CuNb2O6 (P42/mnm) by LDA+U → magnetization M 0.11 μB/atom
TiVO4 (P-421m) by DFT (PBEsol) → magnetization M 0.17 μB/atom
MnMoPtNi (Pmmm) by DFT (r2SCAN) (remark: doubtful) → magnetization M 0.24 μB/atom
RbCaVI2Cl4 (C2), magnetic moments reversed on every other (110) plane by WC → magnetization M 0.00 μB/atom
NbCo2Fe (P4/mmm) by rVV10 (remark: not the ground state) → magnetization M 1.32 μB/atom
TiMn2 (Fd-3m), AFM ↑↑↓↓ by WC → magnetization M 0.00 μB/atom
cubic BaFeO3 (Pm-3m) by DFT (PBEsol) → magnetization M 0.70 μB/atom [measured: saturation moment per atom = 0.7 μB (cubic perovskite, powder, in a saturating field, magnetisation)]
CrCoPd6 (P4/mmm) by MS-B86bl (remark: not the ground state) → magnetization M 0.75 μB/atom
MnCo4Ga3 (Pmmm), +2.4% biaxial strain in the (100) plane by DFT (r2SCAN) (remark: doubtful) → magnetization M 0.64 μB/atom
CuCrO2 (P63/mmc), ε_biax = -0.75% in the (0001) plane by DFT-LDA → magnetization M 0.75 μB/atom
Zr4CrN5 (R-3m) by MS2 → magnetization M 0.23 μB/atom
NpCu4Al8 (I4/mmm), ε_biax = +4.5% in the (001) plane by DFT (PBEsol) (remark: doubtful) → magnetization M 0.33 μB/atom